Calculated properties

compound	space group	observed	functional	remark	result
cubic AuRb2	Fm-3m, #225	-	DFT-r2SCAN	-	maximum local magnetic moment 0.08 μ_B; spontaneous magnetization 0.06 T; magnitude of the spin polarization at the Fermi level 39 %; energy by which FM order is favored over the best competing order 38 meV per magnetic atom
orthorhombic Mn2Ba2SbAsF2	Pmma, #51	-	DFT-r2SCAN	-	maximum local magnetic moment 4.06 μ_B; spontaneous magnetization 0.00 T; energy by which FM order is favored over the best competing order -369 meV per magnetic atom
tetragonal Ga3ReTi4	I4/mcm, #140	-	DFT-PBE	-	maximum local magnetic moment 0.26 μ_B; spontaneous magnetization 0.12 T; magnitude of the spin polarization at the Fermi level 22 %; energy by which FM order is favored over the best competing order 3 meV per magnetic atom
rhombohedral Ca6As	R-3m, #166	-	DFT-r2SCAN	-	maximum local magnetic moment 0.09 μ_B; spontaneous magnetization 0.03 T; magnitude of the spin polarization at the Fermi level 10 %
chalcopyrite FeAgSe2	-	-	r2SCAN+rVV10	-	maximum local magnetic moment 3.43 μ_B; spontaneous magnetization 0.00 T; energy by which FM order is favored over the best competing order -442 meV per magnetic atom
tetragonal CrVH3	P4/nmm, #129	-	DFT-r2SCAN	-	maximum local magnetic moment 2.66 μ_B; spontaneous magnetization 0.00 T; magnitude of the spin polarization at the Fermi level 0.0 %; energy by which FM order is favored over the best competing order -301 meV per magnetic atom
rhombohedral CrMnBiTe4	R3m, #160	-	r2SCAN+rVV10	-	maximum local magnetic moment 4.40 μ_B; spontaneous magnetization 0.47 T; magnitude of the spin polarization at the Fermi level 91 %; energy by which FM order is favored over the best competing order 9 meV per magnetic atom
monoclinic HfMnAg2Se4	Pm, #6	-	r2SCAN+rVV10	-	maximum local magnetic moment 4.32 μ_B; spontaneous magnetization 0.00 T; energy by which FM order is favored over the best competing order -19 meV per magnetic atom
CrB-type GaLa	-	-	r2SCAN+rVV10	the magnetic order is undecided	maximum local magnetic moment 0.04 μ_B; spontaneous magnetization 0.02 T; magnitude of the spin polarization at the Fermi level 47 %; energy by which FM order is favored over the best competing order 1 meV per magnetic atom
GdIrSnH2	P63/mmc	-	DFT-r2SCAN	the magnetic order is undecided	maximum local magnetic moment 7.00 μ_B; spontaneous magnetization 1.17 T; magnitude of the spin polarization at the Fermi level 13 %; energy by which FM order is favored over the best competing order 0.0 meV per magnetic atom
cubic Os3Ag2O9	Im-3, #204	-	DFT-r2SCAN	-	maximum local magnetic moment 0.58 μ_B; spontaneous magnetization 0.06 T; magnitude of the spin polarization at the Fermi level 14 %; energy by which FM order is favored over the best competing order -23 meV per magnetic atom
hexagonal CoSr3N3	P6_3/m, #176	-	DFT-r2SCAN	-	maximum local magnetic moment 2.19 μ_B; spontaneous magnetization 0.00 T
Cr3PtN	Pm-3m	-	DFT-PBE	-	maximum local magnetic moment 1.64 μ_B; spontaneous magnetization 0.22 T; magnitude of the spin polarization at the Fermi level 11 %; energy by which FM order is favored over the best competing order -97 meV per magnetic atom
monoclinic FeO	C2/c, #15	FeO (Fm-3m): ordered moment 4.03 μB (for Fe, for the composition Fe₀.₉₉O, at 8 K, by neutron diffraction, on a powder)	PBE0	-	maximum local magnetic moment 3.44 μ_B; spontaneous magnetization 0.00 T; energy by which FM order is favored over the best competing order -56 meV per magnetic atom
rhombohedral Sn8AgCs6	R-3, #148	-	r2SCAN+rVV10	-	maximum local magnetic moment 0.06 μ_B; spontaneous magnetization 0.02 T; magnitude of the spin polarization at the Fermi level 78 %
rhombohedral CrTlSe2	R3m, #160	-	DFT-r2SCAN	the magnetic order is undecided	maximum local magnetic moment 2.98 μ_B; spontaneous magnetization 0.37 T; magnitude of the spin polarization at the Fermi level 77 %; energy by which FM order is favored over the best competing order 2 meV per magnetic atom
rhombohedral Hf2NCl2	R-3m, #166	-	r2SCAN+rVV10	-	maximum local magnetic moment 0.12 μ_B; spontaneous magnetization 0.13 T; magnitude of the spin polarization at the Fermi level 24 %
orthorhombic NiSm2BaO5	Immm, #71	-	DFT-r2SCAN	4f moments left out	maximum local magnetic moment 1.55 μ_B; spontaneous magnetization 0.00 T; energy by which FM order is favored over the best competing order -82 meV per magnetic atom
YbAg4	I4/m	-	DFT-r2SCAN	the magnetic order is undecided	maximum local magnetic moment 0.25 μ_B; spontaneous magnetization 0.00 T; magnitude of the spin polarization at the Fermi level 0.0 %; energy by which FM order is favored over the best competing order -1.7 meV per magnetic atom
delafossite AgFeO2	R-3m	-	DFT-r2SCAN	-	maximum local magnetic moment 3.88 μ_B; spontaneous magnetization 0.00 T; energy by which FM order is favored over the best competing order -40 meV per magnetic atom
tetragonal FeSc2H2	I4/mmm, #139	-	DFT-r2SCAN	-	maximum local magnetic moment 2.73 μ_B; spontaneous magnetization 0.00 T; magnitude of the spin polarization at the Fermi level 0.0 %; energy by which FM order is favored over the best competing order -30 meV per magnetic atom
cubic NiO	Fm-3m, #225	ordered moment 2 μB (rock salt, for Ni)	DFT-r2SCAN	-	maximum local magnetic moment 1.57 μ_B; spontaneous magnetization 0.00 T; energy by which FM order is favored over the best competing order -168 meV per magnetic atom
rhombohedral CrSiTe3	R-3, #148	ordered moment 2.86 μB (layered rhombohedral, single crystal, for Cr, 2 K, dc magnetization), saturation moment per atom 0.6 μB (layered van der Waals honeycomb, single crystal, 2 K, isothermal magnetization)	r2SCAN+rVV10	-	maximum local magnetic moment 3.20 μ_B; spontaneous magnetization 0.25 T; energy by which FM order is favored over the best competing order 1 meV per magnetic atom
Cu10ZnNiTe8	P-4	-	DFT-r2SCAN	-	maximum local magnetic moment 0.65 μ_B; spontaneous magnetization 0.00 T; magnitude of the spin polarization at the Fermi level 0.0 %; energy by which FM order is favored over the best competing order -21 meV per magnetic atom